Simulation summary

crystal & symmetry & theory & remark & result & expt. \\
\hline
Ra3GaN3 & P21/c & DFT (r2SCAN) & - & r2SCAN phonon thermal conductivity in the a direction at 300 K from Boltzmann transport theory 0.84 W m-1 K-1; component of the lattice thermal conductivity tensor along b at 300 K (DFT-r2SCAN, BTE) 1.26 W m-1 K-1; r2SCAN BTE lattice thermal conductivity along c at 300 K 1.26 W m-1 K-1; Λ at κ_cum/κ_L = 0.5 (r2SCAN phonon BTE, 300 K) 16.0 nm; average LTC at 300 K excluding isotope scattering, from r2SCAN Boltzmann transport calculations 1.13 W m-1 K-1; proportion of heat-carrying phonon scattering due to four-phonon interactions in an r2SCAN BTE calculation at 300 K 6.3 % & - \\
Al₂AsBi & I4̄2d & r²SCAN+rVV10 & - & r2SCAN phonon thermal conductivity in the a direction at 300 K from Boltzmann transport theory 20.30 W m-1 K-1; component of the lattice thermal conductivity tensor along b at 300 K (DFT-r2SCAN, BTE) 20.30 W m-1 K-1; r2SCAN BTE lattice thermal conductivity along c at 300 K 17.16 W m-1 K-1; Λ at κ_cum/κ_L = 0.5 (r2SCAN phonon BTE, 300 K) 356.3 nm; average LTC at 300 K excluding isotope scattering, from r2SCAN Boltzmann transport calculations 19.25 W m-1 K-1; proportion of heat-carrying phonon scattering due to four-phonon interactions in an r2SCAN BTE calculation at 300 K 10.7 % & - \\
CuAl3Sb2Te2 & P-4m2 & DFT (r2SCAN) & - & r2SCAN phonon thermal conductivity in the a direction at 300 K from Boltzmann transport theory 16.07 W m-1 K-1; component of the lattice thermal conductivity tensor along b at 300 K (DFT-r2SCAN, BTE) 16.07 W m-1 K-1; r2SCAN BTE lattice thermal conductivity along c at 300 K 8.64 W m-1 K-1; Λ at κ_cum/κ_L = 0.5 (r2SCAN phonon BTE, 300 K) 121.1 nm; average LTC at 300 K excluding isotope scattering, from r2SCAN Boltzmann transport calculations 14.01 W m-1 K-1; proportion of heat-carrying phonon scattering due to four-phonon interactions in an r2SCAN BTE calculation at 300 K 17.0 % & - \\
orthorhombic S₂Si & - & r²SCAN+rVV10 & - & r2SCAN phonon thermal conductivity in the a direction at 300 K from Boltzmann transport theory 1.08 W m-1 K-1; component of the lattice thermal conductivity tensor along b at 300 K (DFT-r2SCAN, BTE) 1.22 W m-1 K-1; r2SCAN BTE lattice thermal conductivity along c at 300 K 34.77 W m-1 K-1; Λ at κ_cum/κ_L = 0.5 (r2SCAN phonon BTE, 300 K) 28.3 nm; average LTC at 300 K excluding isotope scattering, from r2SCAN Boltzmann transport calculations 12.58 W m-1 K-1; proportion of heat-carrying phonon scattering due to four-phonon interactions in an r2SCAN BTE calculation at 300 K 21.0 % & - \\
W7MoTe16 & Pm & r²SCAN+rVV10 & without scattering by electrons; metallic, and in good metals electrons carry most of the heat; the lattice part leaves out scattering by electrons, so may be too high & r2SCAN phonon thermal conductivity in the a direction at 300 K from Boltzmann transport theory 1.66 W m-1 K-1; component of the lattice thermal conductivity tensor along b at 300 K (DFT-r2SCAN, BTE) 10.70 W m-1 K-1; r2SCAN BTE lattice thermal conductivity along c at 300 K 13.40 W m-1 K-1; average LTC at 300 K excluding isotope scattering, from r2SCAN Boltzmann transport calculations 8.56 W m-1 K-1; largest principal value of the r2SCAN BTE lattice thermal conductivity tensor at 300 K 13.40 W m-1 K-1 & - \\
Cu₃In₆SiTe₁₃Tl & P1 & r²SCAN+rVV10 & - & r2SCAN phonon thermal conductivity in the a direction at 300 K from Boltzmann transport theory 0.83 W m-1 K-1; component of the lattice thermal conductivity tensor along b at 300 K (DFT-r2SCAN, BTE) 0.77 W m-1 K-1; r2SCAN BTE lattice thermal conductivity along c at 300 K 0.73 W m-1 K-1; Λ at κ_cum/κ_L = 0.5 (r2SCAN phonon BTE, 300 K) 63.5 nm; average LTC at 300 K excluding isotope scattering, from r2SCAN Boltzmann transport calculations 0.77 W m-1 K-1; proportion of heat-carrying phonon scattering due to four-phonon interactions in an r2SCAN BTE calculation at 300 K 16.0 % & - \\
As₄Cd₅Mg & Pmmn & r²SCAN+rVV10 & without scattering by electrons & r2SCAN phonon thermal conductivity in the a direction at 300 K from Boltzmann transport theory 0.58 W m-1 K-1; component of the lattice thermal conductivity tensor along b at 300 K (DFT-r2SCAN, BTE) 0.59 W m-1 K-1; r2SCAN BTE lattice thermal conductivity along c at 300 K 0.46 W m-1 K-1; average LTC at 300 K excluding isotope scattering, from r2SCAN Boltzmann transport calculations 0.55 W m-1 K-1; largest principal value of the r2SCAN BTE lattice thermal conductivity tensor at 300 K 0.59 W m-1 K-1 & - \\
HfNiSi & Pnma & DFT (r2SCAN) & without scattering by electrons; metallic, and in good metals electrons carry most of the heat; the lattice part leaves out scattering by electrons, so may be too high & r2SCAN phonon thermal conductivity in the a direction at 300 K from Boltzmann transport theory 18.01 W m-1 K-1; component of the lattice thermal conductivity tensor along b at 300 K (DFT-r2SCAN, BTE) 16.69 W m-1 K-1; r2SCAN BTE lattice thermal conductivity along c at 300 K 13.21 W m-1 K-1; average LTC at 300 K excluding isotope scattering, from r2SCAN Boltzmann transport calculations 16.62 W m-1 K-1; largest principal value of the r2SCAN BTE lattice thermal conductivity tensor at 300 K 18.01 W m-1 K-1 & - \\
Ru2TiGe & P63/mmc & r²SCAN+rVV10 & without scattering by electrons; metallic, and in good metals electrons carry most of the heat; the lattice part leaves out scattering by electrons, so may be too high & r2SCAN phonon thermal conductivity in the a direction at 300 K from Boltzmann transport theory 2.83 W m-1 K-1; component of the lattice thermal conductivity tensor along b at 300 K (DFT-r2SCAN, BTE) 2.83 W m-1 K-1; r2SCAN BTE lattice thermal conductivity along c at 300 K 3.50 W m-1 K-1; average LTC at 300 K excluding isotope scattering, from r2SCAN Boltzmann transport calculations 3.09 W m-1 K-1; largest principal value of the r2SCAN BTE lattice thermal conductivity tensor at 300 K 3.50 W m-1 K-1 & Ru2TiGe (Fm-3m): thermal conductivity = 11.2 W/(m K) (polycrystal, 300 K, less the electrons' part, PPMS thermal transport) \\
AuIn₃Te₅ & P1 & r²SCAN+rVV10 & - & r2SCAN phonon thermal conductivity in the a direction at 300 K from Boltzmann transport theory 0.38 W m-1 K-1; component of the lattice thermal conductivity tensor along b at 300 K (DFT-r2SCAN, BTE) 0.50 W m-1 K-1; r2SCAN BTE lattice thermal conductivity along c at 300 K 0.41 W m-1 K-1; Λ at κ_cum/κ_L = 0.5 (r2SCAN phonon BTE, 300 K) 33.8 nm; average LTC at 300 K excluding isotope scattering, from r2SCAN Boltzmann transport calculations 0.45 W m-1 K-1; proportion of heat-carrying phonon scattering due to four-phonon interactions in an r2SCAN BTE calculation at 300 K 35.1 % & - \\
Bi₂Cs₂InNa & Ibam & r²SCAN+rVV10 & - & r2SCAN phonon thermal conductivity in the a direction at 300 K from Boltzmann transport theory 0.95 W m-1 K-1; component of the lattice thermal conductivity tensor along b at 300 K (DFT-r2SCAN, BTE) 0.51 W m-1 K-1; r2SCAN BTE lattice thermal conductivity along c at 300 K 1.37 W m-1 K-1; Λ at κ_cum/κ_L = 0.5 (r2SCAN phonon BTE, 300 K) 18.5 nm; average LTC at 300 K excluding isotope scattering, from r2SCAN Boltzmann transport calculations 0.94 W m-1 K-1; proportion of heat-carrying phonon scattering due to four-phonon interactions in an r2SCAN BTE calculation at 300 K 12.0 % & - \\
Sc25Pt4Au21Sn21Sb4 & R3m & r²SCAN+rVV10 & - & r2SCAN phonon thermal conductivity in the a direction at 300 K from Boltzmann transport theory 7.69 W m-1 K-1; component of the lattice thermal conductivity tensor along b at 300 K (DFT-r2SCAN, BTE) 7.69 W m-1 K-1; r2SCAN BTE lattice thermal conductivity along c at 300 K 8.83 W m-1 K-1; Λ at κ_cum/κ_L = 0.5 (r2SCAN phonon BTE, 300 K) 187.8 nm; average LTC at 300 K excluding isotope scattering, from r2SCAN Boltzmann transport calculations 8.10 W m-1 K-1; proportion of heat-carrying phonon scattering due to four-phonon interactions in an r2SCAN BTE calculation at 300 K 3.6 % & - \\
Li3Be3As2P & P4/nmm & DFT (r2SCAN) & - & r2SCAN phonon thermal conductivity in the a direction at 300 K from Boltzmann transport theory 8.56 W m-1 K-1; component of the lattice thermal conductivity tensor along b at 300 K (DFT-r2SCAN, BTE) 8.56 W m-1 K-1; r2SCAN BTE lattice thermal conductivity along c at 300 K 2.65 W m-1 K-1; Λ at κ_cum/κ_L = 0.5 (r2SCAN phonon BTE, 300 K) 16.2 nm; average LTC at 300 K excluding isotope scattering, from r2SCAN Boltzmann transport calculations 6.63 W m-1 K-1; proportion of heat-carrying phonon scattering due to four-phonon interactions in an r2SCAN BTE calculation at 300 K 9.2 % & - \\
GaIn₃Sb₄ & P4̄3m & r²SCAN+rVV10 & - & r2SCAN phonon thermal conductivity in the a direction at 300 K from Boltzmann transport theory 11.78 W m-1 K-1; component of the lattice thermal conductivity tensor along b at 300 K (DFT-r2SCAN, BTE) 11.78 W m-1 K-1; r2SCAN BTE lattice thermal conductivity along c at 300 K 11.78 W m-1 K-1; Λ at κ_cum/κ_L = 0.5 (r2SCAN phonon BTE, 300 K) 192.2 nm; average LTC at 300 K excluding isotope scattering, from r2SCAN Boltzmann transport calculations 11.84 W m-1 K-1; proportion of heat-carrying phonon scattering due to four-phonon interactions in an r2SCAN BTE calculation at 300 K 19.9 % & - \\
AlAsSZn & R3m & DFT (r2SCAN) & - & r2SCAN phonon thermal conductivity in the a direction at 300 K from Boltzmann transport theory 17.56 W m-1 K-1; component of the lattice thermal conductivity tensor along b at 300 K (DFT-r2SCAN, BTE) 17.56 W m-1 K-1; r2SCAN BTE lattice thermal conductivity along c at 300 K 17.53 W m-1 K-1; Λ at κ_cum/κ_L = 0.5 (r2SCAN phonon BTE, 300 K) 181.3 nm; average LTC at 300 K excluding isotope scattering, from r2SCAN Boltzmann transport calculations 18.10 W m-1 K-1; proportion of heat-carrying phonon scattering due to four-phonon interactions in an r2SCAN BTE calculation at 300 K 11.5 % & - \\
CsBaSb & P-62m & DFT (r2SCAN) & - & r2SCAN phonon thermal conductivity in the a direction at 300 K from Boltzmann transport theory 0.67 W m-1 K-1; component of the lattice thermal conductivity tensor along b at 300 K (DFT-r2SCAN, BTE) 0.67 W m-1 K-1; r2SCAN BTE lattice thermal conductivity along c at 300 K 0.61 W m-1 K-1; Λ at κ_cum/κ_L = 0.5 (r2SCAN phonon BTE, 300 K) 12.8 nm; average LTC at 300 K excluding isotope scattering, from r2SCAN Boltzmann transport calculations 0.65 W m-1 K-1; proportion of heat-carrying phonon scattering due to four-phonon interactions in an r2SCAN BTE calculation at 300 K 9.0 % & - \\